Calculations on Ba₂SnBi₅ (#107) with PET-OMat-S (machine-learned potential) yield an average volume per atom of 35.4 Å^3/atom.
With SOGGA, we obtain for MgCd₃Se₃Te (#25) a calculated bandgap energy of 0.00 eV.
With LDA, we obtain for Mn₂Mo₂Cr₃Ru (#47) a magnetic moment per atom of 0.31 μ_B/atom.
With r2SCAN, we obtain for K₂Fe₂AlGaH₁₂ (#5) (under biaxial strain of +1.5% in the (001) plane) an a of 12.66 angstrom, a b-axis length of 7.552 angstrom, a unit cell dimension c of 4.274 angstrom, a theoretical density of 2.600 g/cm³, an average nearest-neighbour interatomic distance of 1.707 angstrom and a d_min(Al–first shell) of 1.792 angstrom.
With PBEsol+D3(BJ), we obtain for CCl₃F (#62) an enthalpy of formation of -0.79 eV per atom.
With HSE06, we obtain for Ru₅Co₂Ni₅ (#12) a magnetic moment per atom of 1.00 μ_B/atom.
With PBEsol, we obtain for WNi₇ (#187) an average volume per atom of 11.0 Å^3/atom.
With MACE-MPA-0 (machine-learned potential), we obtain for PbGeSeO₆ (#149) (+0.75% axial strain in the [0001] direction) an average volume per atom of 13.4 Å^3/atom.
With HSE06+D3, we obtain for C12H10Cl2HgN2O4 (P-1) (at 0.5 GPa) a calculated minimum direct band gap of 3.424 eV.
With MS2, we obtain for NaBeAs (P4/nmm) (remark: doubtful: it includes the strain energy of another functional's geometry) an enthalpy of formation of -0.44 eV per atom.
With r2SCAN, we obtain for Hf6SnBi2 (P-62m) (+3% uniaxial strain along [0001]) an a of 7.589 angstrom, a unit cell dimension c of 4.166 angstrom, a theoretical density of 12.85 g/cm³, an average nearest-neighbour interatomic distance of 2.904 angstrom, a d_min(Bi–first shell) of 2.919 angstrom and a largest Bi–ligand distance in the first coordination shell of 3.117 angstrom.
With LDA, we obtain for thortveitite-type indium disilicate (P = 3 GPa) (remark: doubtful) a direction-averaged hole mass mh (harmonic mean) of 2.127 m_0.
Calculations on Cs₂NaFeClF₅ (#107) with optB88-vdW yield a magnetic moment per atom of 0.50 μ_B/atom.
With PBEsol, we obtain for Ga₄Al₃Sb₂As₅ (#44) a CBM effective mass of 0.04 m_0.
With PET-OMat-S (machine-learned potential), we obtain for AlB₆P₇ (#146) a second-order elastic constant C44 of 106.0 GPa, a Hill-averaged Poisson ratio of 0.163, a hardness (Vickers, empirical estimate) of 17.60 GPa, a vL (polycrystal) of 10.09 km s⁻¹, a polycrystalline shear wave velocity of 6.407 km s⁻¹ and a ΘD (elastic) of 894.6 K.
Calculations on barium chromate (BaCrO₄) (#88) (-1.5% axial strain in the [100] direction) with r2SCAN yield an average volume per atom of 15.7 Å^3/atom. In experiments on unstrained BaCrO4 (Pnma), the volume is 15.38 Å³/atom (diffraction).